Calculated properties

Q: What does GGA-PBEsol give for SnSSe (I41md) (+1.5% uniaxial strain along [110], other dimensions held)?
A: The ΔE vs. the undeformed cell is 1.021 meV atom⁻¹ and the applied uniaxial stress (σ > 0 for tension) is 0.875 GPa.

Task: estimate the GGA-PBEsol result for YVS$_4$ (I4$_1$/a).
Answer: formation energy -1.17 eV atom⁻¹

Task: estimate the HSE06+D3(BJ) result for YSc$_3$S$_6$ (Cm).
Answer: cell volume per atom 21.3 A^3/atom

Q: What does PET-MAD-S 1.6 (machine-learned potential) give for RbKAgAs (P2$_1$/m)?
A: The Debye temperature Θ$_D$ from the average sound velocity is 176.8 K.

Task: estimate the WC result for BaSbAs (P3m1).
Answer: average DOS within approximately ±0.2 eV of the Fermi level 0.194 states/eV per atom

Q: What does r²SCAN give for Al7P2As3Sb2 (R3m) (-1.5% biaxial strain in the (10-10) plane)?
A: The cell volume per atom is 23.5 A^3/atom.

Task: estimate the r2SCAN+rVV10 result for ordered SnS$_{0.5}$Se$_{1.5}$ (P$\bar{3}$m1).
Answer: calculated density 5.479 g/cm^3, average nearest-neighbor distance 2.661 Å, a-axis length 7.566 Å, lattice parameter c 6.191 Å and avg. NN distance at the Sn site (6 neighbors) 2.678 Å

Q: What does r2SCAN+rVV10 give for NiF3 (Pm-3m) (on the lattice of TiF3) (remark: doubtful)?
A: The average DOS within approximately ±0.2 eV of the Fermi level is 1.195 states/eV per atom and the largest local magnetic moment (spin contribution) is 1.397 μB.

Task: estimate the r²SCAN result for Cs$_2$SeI$_4$ (I4/mmm).
Answer: cell volume per atom 52.8 A^3/atom

Task: estimate the EAM (force field) result for WAg3 (Pmmm).
Answer: bulk modulus B 122 GPa

Task: estimate the r²SCAN result for CdGa$_2$S$_4$ (P$\bar{4}$2m).
Answer: cell volume per atom 22.7 A^3/atom
When CdGa2S4 (I-4) is measured, the volume is 22.37 Å³/atom (diffraction).

Task: estimate the r²SCAN result for MgNi$_2$P$_2$ (I4/mmm).
Answer: room-temperature resistivity 16.4 μΩ cm

Task: estimate the GGA-PBEsol result for In$_2$Al$_5$As$_4$P$_3$ (R3m) (biaxially strained by +0.5% in the (0001) plane) (remark: without LO-TO splitting).
Answer: ω$_{max}$(Γ) 439 cm-1

Q: What does GW (G0W0@HSE06) give for ordered K$_{0.75}$Na$_{0.25}$CN (Pm)?
A: The calculated band-gap energy is 9.57 eV.

Task: estimate the TASK result for MoPdNi$_2$Ge$_2$ (P4mm) (-0.5% axial strain in the [001] direction).
Answer: average DOS within approximately ±0.2 eV of the Fermi level 0.755 states/eV per atom

Task: estimate the vdW-DF2 result for RhPt$_2$Al$_4$ (R$\bar{3}$m).
Answer: cell volume per atom 16.8 A^3/atom

Task: estimate the r²SCAN result for ZnRhF6 (R-3).
Answer: a-axis length 4.979 Å, lattice parameter c 13.66 Å, calculated density 4.795 g/cm^3, average nearest-neighbor distance 1.931 Å, min. Rh–1NN distance 1.919 Å and distance from Rh to its farthest first-shell neighbor 1.919 Å

Q: What does HSE give for K$_2$SCl$_6$ (C2/m)?
A: The formation energy is -0.99 eV atom⁻¹.

Task: estimate the r²SCAN result for Ag2CdGeS3Se (Cm).
Answer: calculated band-gap energy 0.77 eV

Task: estimate the SevenNet-l3i5 (machine-learned potential) result for Sr4ZnCdP2As2 (Pm).
Answer: frequency of the lowest Γ-point optical mode (negative values denote imaginary frequencies) 47.89 cm-1

Q: What does GGA-PBEsol give for trigonal Al₄GaInN₆ (P3m1)?
A: The static dielectric constant κ is 9.8.

Q: What does r²SCAN give for NaInSiF6 (P312)?
A: The m$_e$* is 0.92 m₀.

Task: estimate the r²SCAN result for FeIr$_7$ (Fm$\bar{3}$m) (15 GPa) (remark: not the ground state).
Answer: a-axis length 7.563 Å, calculated density 21.51 g/cm^3, average nearest-neighbor distance 2.674 Å, min. Ir–1NN distance 2.674 Å, distance from Ir to its farthest first-shell neighbor 2.674 Å and (V − V$_0$)/V$_0$ -3.882 %

Task: estimate the PET-OMat-S (machine-learned potential) result for V$_3$Zn (P4/mmm).
Answer: stiffness matrix element C44 45.12 GPa, Poisson's ratio (Voigt–Reuss–Hill average) 0.348, polycrystalline P-wave velocity 5.729 km/s, speed of sound (shear waves, polycrystal) 2.766 km/s and Debye temperature Θ$_D$ from the average sound velocity 386.5 K

Task: estimate the HSE result for IrPt$_2$Fe (Pmmm) (remark: not the ground state; doubtful).
Answer: bulk modulus B 255 GPa

Task: estimate the GGA-PBEsol result for Be$_3$CdSe$_4$ (P$\bar{4}$3m).
Answer: cell volume per atom 19.5 A^3/atom

Q: What does r²SCAN give for Na$_2$AgPO$_4$ (I$\bar{4}$2m)?
A: The a-axis length is 4.866 Å, the lattice parameter c is 9.144 Å, the calculated density is 3.816 g/cm^3 and the average nearest-neighbor distance is 1.826 Å.

Task: estimate the SevenNet-0 (machine-learned potential) result for Nb (Im-3m) (+1% biaxial strain in the (001) plane).
Answer: ΔE vs. the undeformed cell 1.498 meV atom⁻¹ and mean in-plane stress σ$_∥$ (positive = tensile) 1.290 GPa

Task: estimate the HSE result for ScZrRuCo (P4mm).
Answer: Debye temperature Θ$_D$ from the average sound velocity 430.2 K

Task: estimate the HSE result for InGaAl2Sb2As2 (Cm) (+2.4% uniaxial strain along [010]).
Answer: distance from Sb to its farthest first-shell neighbor 2.806 Å and average Poisson strain -0.585 %

Task: estimate the optB88-vdW result for WV$_2$TaC$_4$ (R3m).
Answer: average DOS within approximately ±0.2 eV of the Fermi level 0.431 states/eV per atom

Q: What does GGA-PBEsol give for Ba$_2$N$_2$H (C2/c) (biaxially strained by +2% in the (001) plane)?
A: The calculated band-gap energy is 0.00 eV.